GLLB-SC run on Bi2Te3, sheet, +3% uniaxial strain along a shortest lattice vector, other dimensions held finished: mh* (harmonic average over directions) = 0.385 m0
LDA run on 1T-iron dichloride, (0001) biaxial strain, ε∥ = -3%, ε⊥ = 0 finished: magnetic moment = 1.33 μB/atom [experiment: unstrained FeCl2 (R-3m): saturation moment per atom 1.467 μB (single crystal, in a saturating field, 4.2 K, saturation magnetisation above the metamagnetic transition)]
B3LYP run on CaHgC2O6 (space group R-3) finished: theoretical bandgap energy = 4.06 eV
r2SCAN run on ordered Zr0.75Hf0.25O2 (space group P4/mmm, tetragonal), at 4.5 GPa finished: theoretical bandgap energy = 3.91 eV
PBE run on MnTe (manganese monotelluride) (space group F-43m, cubic), at 3 GPa finished: magnetic moment = 2.45 μB/atom
MACE-MPA-0 (machine-learned potential) run on ordered Ge0.1Si0.9 (space group I-4m2, tetragonal) finished: formation energy = 0.01 eV atom⁻¹
RPBE run on GeSi3O8 (space group C2), -1.5% uniaxial strain along [010], other dimensions held finished: average electron effective mass = 0.66 m0
r2SCAN+SOC run on SnBiSbSe4 (space group R3m) finished: near-Fermi-level density of states (DOS, window half-width ≈ 0.2 eV) = 0.362 states/eV per atom
PBEsol run on Ga3GdO6 (space group Cm, monoclinic) finished: mean distance d_avg of the 6 nearest atoms from the Gd site = 2.262 Å
PBEsol run on LaPb3 (space group Pm-3m), on the lattice of LaSn3 finished: Hill shear modulus = 35.83 GPa, aggregate Young's modulus Y (VRH) = 94.15 GPa, elastic tensor component C11 = 114.6 GPa, elastic tensor component C12 = 69.25 GPa, elastic tensor component C44 = 48.69 GPa, Poisson's ratio (Voigt–Reuss–Hill average) = 0.314
LDA run on LuGaO3 (space group R3c, rhombohedral) finished: theoretical bandgap energy = 3.71 eV
PBE run on LuAlO3 (lutetium orthoaluminate) (space group R3m, rhombohedral) finished: theoretical density = 7.114 g cm⁻³, mean nearest-neighbour distance = 1.942 Å, length of lattice vector a = 3.383 Å, length of lattice vector c = 17.66 Å, mean distance d_avg of the 6 nearest atoms from the Lu site = 2.236 Å [experiment: LuAlO3 (Pnma): density 8.4 g/cm³ (298 K, Ce-activated)]